First-principles data

When rhombohedral Ga1 In1 Se6 Zn3 (R3m) is calculated with BEEF-vdW, the volume is 25.5 Å³ per atom. We ran vdW-DF-cx on monoclinic Bi1 Sb1 Se2 Te1 (P2₁/m) (at 3 GPa) and found that its volume is 27.4 Å³ per atom. Experimentally, Si2 Zr1 (Cmcm) has a volume of 16.79 Å³/atom (diffraction). When hexagonal Si2 Zr1 (P6₄22) is calculated with rSCAN, the volume is 16.6 Å³ per atom. When Ti2PtAu (P4/mmm) is calculated with PBEsol, the volume is 15.5 Å³ per atom. When monoclinic Cu2 S1 Se3 Si1 Zn1 (Cm) (+1.6% biaxial strain in the (001) plane) is calculated with r2SCAN, the volume is 20.5 Å³ per atom. When cubic ordered CsSr₀.₅Ca₀.₅Br₃ (Fm3̄m) is calculated with BEEF-vdW, the volume is 42.1 Å³ per atom. We ran PBEsol on hexagonal Mg1 N1 Y2 (P6₃/mmc) and found that its volume is 21.5 Å³ per atom. We ran PET-OMat-S (machine-learned potential) on monoclinic ordered Ta₀.₅Nb₀.₅Mo (Pm) and found that its volume is 16.9 Å³ per atom. We ran vdW-DF-cx on rhombohedral ordered InP₀.₅Sb₀.₅ (R3m) and found that its volume is 30.1 Å³ per atom. In experiments on Ge1 O2 (P42/mnm), the volume is 9.21 Å³/atom (diffraction). We ran PBEsol on monoclinic Ge1 O2 (P2₁/c) and found that its volume is 15.2 Å³ per atom. When trigonal Cd1 Ir2 Sn2 (P3̄m1) (+2% biaxial strain in the (0001) plane) is calculated with r2SCAN, the volume is 19.8 Å³ per atom. We ran MS-B86bl on Ir2Si (Fm-3m) and found that its volume is 14.6 Å³ per atom. When rhombohedral ordered Ga₀.₇₅Al₀.₂₅As₀.₇₅Sb₀.₂₅ (R3m) is calculated with HSE06, the volume is 24.4 Å³ per atom. When IrIn6 (P4/mmm) (-1% biaxial strain in the (001) plane) is calculated with PBEsol, the volume is 23.5 Å³ per atom. When monoclinic Cd2 Hg1 Se3 (Cc) is calculated with Stillinger-Weber (force field), the volume is 27.8 Å³ per atom. We ran LDA on PtPd2 (P-3m1) and found that its volume is 14.3 Å³ per atom.